DFT results

triclinic Al1 Br2 I1 [P-1], P = 2 GPa; PET-OMat-S+D3(BJ) (machine-learned potential) (remark: without LO-TO splitting); maximum zone-center phonon frequency (no LO-TO splitting): 453 cm^-1
tetragonal Li3 Zn1 [I4/mmm]; r2SCAN meta-GGA (remark: without LO-TO splitting); maximum zone-center phonon frequency (no LO-TO splitting): 400 cm^-1
CaAg2GeS4 [I222], +0.75% uniaxial strain along [100]; r2SCAN meta-GGA (remark: without LO-TO splitting); maximum zone-center phonon frequency (no LO-TO splitting): 387 cm^-1
CuPt4 [I4/m], +1.6% biaxial strain in the (001) plane; MEAM (force field) (remark: without LO-TO splitting); maximum zone-center phonon frequency (no LO-TO splitting): 168 cm^-1
cubic Co1 Mn1 [Pm-3m], +1.2% biaxial strain parallel to (110); MEAM (force field) (remark: without LO-TO splitting); maximum zone-center phonon frequency (no LO-TO splitting): 232 cm^-1
SOD-MgO; PET-OMAD-S (machine-learned potential) (remark: without LO-TO splitting); maximum zone-center phonon frequency (no LO-TO splitting): 677 cm^-1 [measured: MgO (rocksalt, Fm-3m): highest zone-centre phonon = 396 cm⁻¹ (single crystal, 300 K, infrared spectroscopic ellipsometry)]
orthorhombic Ir1 Rh1 Sr1 [Imma]; MACE-MPA-0 (machine-learned potential) (remark: without LO-TO splitting); maximum zone-center phonon frequency (no LO-TO splitting): 188 cm^-1
BaYCuSe3 [Cmcm], -3% biaxial strain in the (001) plane, other dimensions held; DFT (PBEsol) (remark: without LO-TO splitting); maximum zone-center phonon frequency (no LO-TO splitting): 217 cm^-1
hexagonal Al3 N1 P2 [P6_3mc]; r2SCAN meta-GGA (remark: without LO-TO splitting); maximum zone-center phonon frequency (no LO-TO splitting): 756 cm^-1
CaF2-type NiSi2, +1.2% biaxial strain parallel to (111); DFT (PBEsol) (remark: without LO-TO splitting); maximum zone-center phonon frequency (no LO-TO splitting): 332 cm^-1
monoclinic Be1 Cu1 Ga1 S3 [Cm]; DFT (PBEsol) (remark: without LO-TO splitting); maximum zone-center phonon frequency (no LO-TO splitting): 581 cm^-1
Ca2Pt5AuAl4 [Cmmm], -0.75% uniaxial strain along [001]; r2SCAN meta-GGA (remark: without LO-TO splitting); maximum zone-center phonon frequency (no LO-TO splitting): 433 cm^-1